When ScSmSi (P4/nmm) is calculated with PBE, the E_f is -0.62 eV atom⁻¹. Experiment gives MnPrO3 (Pnma) a volume of 12.01 Å³/atom (diffraction). We ran r²SCAN+U on perovskite MnPrO3 and found that its atomic volume is 12.2 A^3/atom. We ran r²SCAN+U+rVV10 on CaMnBr4 (Fdd2) and found that its mass per unit volume is 3.94 g/cc and its energy above the lowest-energy combination of other phases is 37 meV atom⁻¹. We ran r2SCAN on Cr4Fe9Mg3O24 (P1) and found that its atomic volume is 10.6 A^3/atom. When Ti4Be3Si3 (P21/m) is calculated with r2SCAN, the atomic volume is 13.0 A^3/atom. We ran PBE on AlIrTi (Pnma) and found that its mass per unit volume is 9.87 g/cc, its cohesive energy is 6.16 eV atom⁻¹ and its Fermi-level density of states is 0.59 per eV per atom. We ran r²SCAN+U on Ba2MnTcO6 (R-3m) and found that its atomic volume is 13.3 A^3/atom. We ran HSE06 on K4RbCsO3 (Ama2) and found that its computed direct gap Eg^dir is 3.24 eV. When CrMnRbTe3 (P3m1) is calculated with r²SCAN+rVV10 (remark: the magnetic order is undecided), the maximum local magnetic moment is 4.36 Bohr magnetons, the saturation magnetic polarisation Js is 0.54 T, the magnitude of the spin polarization at the Fermi level is 100 % and the energy advantage of parallel spin alignment over the best alternative arrangement is 0.5 meV per magnetic atom. When Rh4Cu3CaO12 (Im-3) is calculated with r2SCAN, the mass per unit volume is 6.87 g/cc, the energy above the lowest-energy combination of other phases is 6 meV atom⁻¹, the cohesive energy is 4.61 eV atom⁻¹ and the Fermi-level density of states is 0.49 per eV per atom. We ran r²SCAN+rVV10 on RuKP (P2_13) and found that its E_f is -0.13 eV atom⁻¹. When Rh3SeI7 (P3m1) is calculated with r²SCAN+rVV10, the net magnetization is 0.00 μ_B/atom. When HfTiN2Cl2 (P2/m) is calculated with r²SCAN+rVV10, the net magnetization is 0.00 μ_B/atom. We ran r²SCAN+rVV10 on Ca2RuO3Cl (Pc) and found that its maximum local magnetic moment is 0.55 Bohr magnetons, its saturation magnetic polarisation Js is 0.00 T and its energy advantage of parallel spin alignment over the best alternative arrangement is -3 meV per magnetic atom. When Cs2BaSrI6 (C2/m) is calculated with HSE06 with spin-orbit coupling, the HSE06 direct–fundamental gap difference including SOC is 0.23 eV and the spin–orbit lowering of the HSE06 gap Eg is 0.30 eV. When Au4I3Cl (Imm2) is calculated with rev-vdW-DF2, the atomic volume is 32.5 A^3/atom. We ran r2SCAN on LuSeF (Pnma) and found that its mass per unit volume is 7.46 g/cc, its energy above the lowest-energy combination of other phases is -1 meV atom⁻¹ and its cohesive energy is 5.70 eV atom⁻¹. We ran r²SCAN+rVV10 on Zn2Pd2Sr (I4/mmm) and found that its E_f is -0.54 eV atom⁻¹. When Cu2LiSi2 (P4/mbm) is calculated with a learned potential, on a structure that the potential relaxed and DFT didn't, the volume of the MLFF-optimized structure without DFT optimization is 13.69 A^3/atom, the formation energy from a machine-learning potential on its own relaxed structure without DFT relaxation is 0.061 eV atom⁻¹ and the MLIP energy above competing phases (MLIP-relaxed structure, no DFT relaxation) is 214 meV atom⁻¹. When ZrTl2S3 (P2_1/m) is calculated with PBE, the mass per unit volume is 6.14 g/cc, the energy above the lowest-energy combination of other phases is -16 meV atom⁻¹ and the cohesive energy is 4.24 eV atom⁻¹. When Cr2Rb4I7Br2 (Pm) is calculated with r²SCAN+U, the mass per unit volume is 3.71 g/cc and the energy above the lowest-energy combination of other phases is 48 meV atom⁻¹. When NiMgSi2O6 (C2/c) is calculated with r²SCAN+U, the maximum local magnetic moment is 1.72 Bohr magnetons, the saturation magnetic polarisation Js is 0.00 T and the energy advantage of parallel spin alignment over the best alternative arrangement is -2 meV per magnetic atom. We ran r2SCAN on TlPd2Li (I4/mmm) and found that its E_f is -0.41 eV atom⁻¹. We ran HSE06 on Lu4O5I2 (P-4m2) and found that its computed energy band gap is 2.51 eV. When CeTh2O6 (P-3m1) is calculated with r2SCAN, the atomic volume is 14.2 A^3/atom. We ran r²SCAN fit to orders on Mn2CaSrO2S2 (P3m1) (transition: Néel) and found that its Weiss temperature θ from a fit to spin-configuration energies is -720 K. We ran r²SCAN+U on Mn2Fe5O12 (R3) and found that its atomic volume is 9.9 A^3/atom. We ran DD-RSH-CAM with spin-orbit coupling on InAgS2 (R-3m) and found that its computed Eg^dir − Eg (DD-RSH-CAM) is 0.00 eV. We ran HSE06 on Ca3PN (Pnma) and found that its computed direct gap Eg^dir is 2.10 eV. We ran PBE on K2S2O7 (C2) and found that its computed direct gap Eg^dir is 5.09 eV. We ran r2SCAN on petedunnite (ZnCaSi2O6) (C2/c) and found that its net magnetization is 0.00 μ_B/atom. When Fr3SnBr5 (P4/mmm) is calculated with r²SCAN+rVV10, the net magnetization is 0.00 μ_B/atom.